{"compound": "rhombohedral Sn9Si", "space_group": "R3m, #160", "system": "biaxial ε∥ = +3%, (0001) plane", "method": "r²SCAN", "density of electronic states g(E) within roughly 0.2 eV on either side of the Fermi level [states/eV per atom]": 0.064, "E(ε) − E(0) [meV/atom]": 18.10, "half-trace of the in-plane stress tensor (compression negative) [GPa]": 2.703}
{"compound": "AcScTeO6", "space_group": "P312", "method": "r²SCAN", "static dielectric constant": 13.5}
{"compound": "tetragonal Mg2Zr2Cd", "space_group": "I4/mmm, #139", "method": "r²SCAN", "density of electronic states g(E) within roughly 0.2 eV on either side of the Fermi level [states/eV per atom]": 0.842}
{"compound": "tetragonal SrNiRuGe2", "space_group": "I-4m2, #119", "system": "biaxial ε∥ = +3%, (001) plane", "method": "PBEsol", "remark": "without LO-TO splitting", "highest Γ-point phonon frequency [cm-1]": 268}
{"compound": "tetragonal HfTiP", "space_group": "P4/nmm, #129", "method": "HSE06", "density of electronic states g(E) within roughly 0.4 eV on either side of the Fermi level [states/eV per atom]": 0.393, "highest zone-center phonon frequency of the computed cell [cm-1]": 424.4}
{"compound": "low-pressure Mg3BN3", "system": "+1.5% strain applied along the [1-100] axis", "method": "r²SCAN", "a-axis length [Å]": 3.569, "unit-cell parameter c [Å]": 15.97, "mass density [g/cc]": 2.397, "mean NN distance [Å]": 1.739, "minimum first-shell coordination distance d_min of N [Å]": 1.340, "d_max from N to its first coordination shell [Å]": 2.052, "experiment": "Mg3BN3 (hexagonal, Mg3BN3(I), low-pressure phase, P63/mmc): density = 2.39 g/cm³; unstrained Mg3BN3 (P63/mmc): a = 3.545, c = 16.035 Å (diffraction)"}
{"compound": "trigonal SrCaAg2Ga2", "space_group": "P-3m1, #164", "method": "rev-vdW-DF2", "calculated band gap Eg [eV]": 0.00}
{"compound": "hexagonal Hf2S", "space_group": "P63/mmc, #194", "system": "+2.4% strain along [11-20], no Poisson relaxation", "method": "SCAN", "density of electronic states g(E) within roughly 0.2 eV on either side of the Fermi level [states/eV per atom]": 0.420}
{"compound": "trigonal TiMoN2", "space_group": "P312, #149", "method": "PBEsol", "density of electronic states g(E) within roughly 0.4 eV on either side of the Fermi level [states/eV per atom]": 0.326, "modulus of rigidity (Hill average) [GPa]": 223.7, "VRH Young's modulus [GPa]": 548.9, "elastic modulus C11 [GPa]": 538.9, "elastic modulus C12 [GPa]": 208.7, "elastic modulus C13 [GPa]": 188.4}
{"compound": "MoPd4", "space_group": "I4/m", "system": "+3% biaxial strain in the (001) plane", "method": "r²SCAN", "density of electronic states g(E) within roughly 0.2 eV on either side of the Fermi level [states/eV per atom]": 0.759, "E(ε) − E(0) [meV/atom]": 16.12, "half-trace of the in-plane stress tensor (compression negative) [GPa]": 5.381}
{"compound": "hexagonal HfSiC2", "space_group": "P63mc, #186", "method": "MS-PBEl", "average electron effective mass [m_0]": 0.34}
{"compound": "TiSn2O6", "space_group": "P-31m", "method": "LDA", "atomic volume [Å3/atom]": 11.1}